Computed values

Ni2MnAl [Fm-3m] | PBE | total magnetic moment per atom: 1.03 μ_B/atom
Y$_2$NiN$_2$ [I4/mmm] | r2SCAN | total magnetic moment per atom: 0.00 μ_B/atom
MnNiP [F-43m] | PBE | total magnetic moment per atom: 1.33 μ_B/atom
CsErCdTe$_3$ [Cmcm] | r2SCAN (remark: 4f moments left out) | total magnetic moment per atom: 0.00 μ_B/atom
ThCdTl$_2$ [P4/mmm] | r2SCAN | total magnetic moment per atom: 0.00 μ_B/atom
Heusler Co$_2$TiSi | r2SCAN+rVV10 | total magnetic moment per atom: 0.50 μ_B/atom; vs experiment: saturation moment per atom = 0.49 μB (L2_1 Heusler, 5 K, SQUID magnetometry)
K$_2$HgCl$_6$ [Fm$\bar{3}$m] | PBE | total magnetic moment per atom: 0.05 μ_B/atom
Cs$_2$Ni(PO$_4$)(OH) [P2$_1$] | r2SCAN (remark: the magnetic order is undecided) | total magnetic moment per atom: 0.20 μ_B/atom
CaPdBi [Pnma] | r2SCAN | total magnetic moment per atom: 0.00 μ_B/atom
Sc$_3$HfP [Pbcm] | r2SCAN | total magnetic moment per atom: 0.00 μ_B/atom
Li$_2$Ca$_2$(CO$_3$)$_3$ [Cm] | PBE | total magnetic moment per atom: 0.00 μ_B/atom
LiCaRh2In2 [P21/m] | r2SCAN | total magnetic moment per atom: 0.00 μ_B/atom
ScAuCd [P-62m] | r2SCAN | total magnetic moment per atom: 0.00 μ_B/atom
Hf$_3$TiNi$_2$ [Fmm2] | PBE | total magnetic moment per atom: 0.00 μ_B/atom
SrPt3Be2 [P6/mmm] | r2SCAN | total magnetic moment per atom: 0.00 μ_B/atom
(H$_3$O)Cl$_3$ [C2/m] | r2SCAN+D4 | total magnetic moment per atom: 0.00 μ_B/atom